First-principles data

Calculations on Cr8Ag5O16 (P-1) with r2SCAN yield a maximum spin magnetic moment on a single atom of 2.750 μ_B. With HSE06, we obtain for a sheet of chromium(III) oxychloride a maximum spin magnetic moment on a single atom of 2.916 μ_B. Calculations on KCoAsO4 (R-3, rhombohedral) with r2SCAN yield a maximum spin magnetic moment on a single atom of 2.690 μ_B. With PBE+U, we obtain for Na2TlFeF6 (sodium thallium iron fluoride) (P21/c, monoclinic) a maximum spin magnetic moment on a single atom of 4.420 μ_B. Calculations on manganese phosphorus trisulfide (C2/m, monoclinic) with mBJ yield a maximum spin magnetic moment on a single atom of 4.361 μ_B. Experiment gives MnPS3 (C2/m) an ordered moment of 4.43 μB (monoclinic layered, antiferromagnetic, for Mn, neutron powder diffraction). With HSE06, we obtain for CaMnF4 (calcium manganese fluoride) (I4/mcm, tetragonal) a maximum spin magnetic moment on a single atom of 4.250 μ_B. Calculations on mawbyite (H2PbFe2As2O10) (FM state) with PBE yield a maximum spin magnetic moment on a single atom of 3.803 μ_B. With PBE, we obtain for MnGa4 (Im-3m) a maximum spin magnetic moment on a single atom of 1.263 μ_B. When MnGa4 (Im-3m) is measured, the ordered moment is 0.8 μB (cubic PtHg4 type, for Mn, 1.5 K, neutron powder diffraction). Calculations on GdB3C3 (R3m, rhombohedral) with r2SCAN yield a maximum spin magnetic moment on a single atom of 6.891 μ_B. Calculations on NaLiTiCoO4 (Cm, monoclinic) (strained +4.5% in shear between [001] and [010]) with PBE (remark: doubtful) yield a maximum spin magnetic moment on a single atom of 2.536 μ_B. Calculations on colquiriite-type LiCaCrF6 (strained +6.75% in shear between [1-100] and [0001]) with PBEsol+U yield a maximum spin magnetic moment on a single atom of 2.768 μ_B. With PBE0, we obtain for ScLaBiFeO6 (R3, rhombohedral) (remark: not the ground state) a maximum spin magnetic moment on a single atom of 3.981 μ_B. With PBEsol, we obtain for monoclinic Li2MnO3 (uniaxial [100] strain of -1.5%) (remark: not the ground state) a maximum spin magnetic moment on a single atom of 2.403 μ_B, an E(ε) − E(0) of 1.585 meV atom⁻¹ and a uniaxial stress (tension positive) of -4.196 GPa. Measurements on unstrained Li2MnO3 (monoclinic layered honeycomb, C2/m) find an ordered moment of 2.29 μB (single crystal, for Mn, 10 K, single-crystal neutron diffraction). Calculations on K2Bi2Ni2O7 (potassium bismuth nickel oxide) (P-3m1, trigonal) with PBE+U yield a maximum spin magnetic moment on a single atom of 2.050 μ_B. Calculations on BaMnSb2 (barium manganese antimonide) (I4/mmm, tetragonal) (uniaxial [001] strain of -1.5%) with PBEsol yield a maximum spin magnetic moment on a single atom of 3.605 μ_B, an E(ε) − E(0) of 0.849 meV atom⁻¹ and a uniaxial stress (tension positive) of -0.652 GPa. In experiments on BaMnSb2 (I4/mmm), the ordered moment is 3.95 μB (for Mn, at 4 K, by neutron diffraction, on a single crystal). Calculations on AgV3O2F6 (P21/c, monoclinic) with PBE+U yield a maximum spin magnetic moment on a single atom of 1.950 μ_B. With PBEsol, we obtain for K4CrPtF12 (potassium chromium platinum fluoride) (R-3m, rhombohedral) a maximum spin magnetic moment on a single atom of 2.047 μ_B. With PBE, we obtain for PtNi2TeO6 (R3, rhombohedral) (uniaxial [11-20] strain of -2.4%) a maximum spin magnetic moment on a single atom of 1.544 μ_B, an E(ε) − E(0) of 2.517 meV atom⁻¹ and a uniaxial stress (tension positive) of -2.776 GPa. With PW91, we obtain for LMP (R-3, rhombohedral) (remark: not the ground state) a maximum spin magnetic moment on a single atom of 4.564 μ_B and a relative total energy (Pnma phase taken as zero) of 82.54 meV atom⁻¹. Experiment gives LiMnPO4 (olivine, Pnma) an ordered moment of 4.29 μB (for Mn). Calculations on LiVF3 (lithium vanadium fluoride) (R-3, rhombohedral) ((0001)-plane biaxial strain: -3%) with PBEsol yield a maximum spin magnetic moment on a single atom of 1.725 μ_B, an E(ε) − E(0) of 5.338 meV atom⁻¹ and a mean in-plane normal stress in the tension-positive convention of -2.967 GPa. Calculations on LiAgMnF4 (lithium silver manganese fluoride) (P4122, tetragonal) with r2SCAN yield a maximum spin magnetic moment on a single atom of 4.610 μ_B. With SCAN, we obtain for gadolinium scandate (Pnma, orthorhombic) a maximum spin magnetic moment on a single atom of 6.837 μ_B. With SCAN, we obtain for MoVS2Se2 (P-6m2, hexagonal) ((0001)-plane biaxial strain: +1.2%) a maximum spin magnetic moment on a single atom of 1.111 μ_B. Calculations on SnNiBO4 (Cmce, orthorhombic) with r2SCAN yield a maximum spin magnetic moment on a single atom of 1.690 μ_B.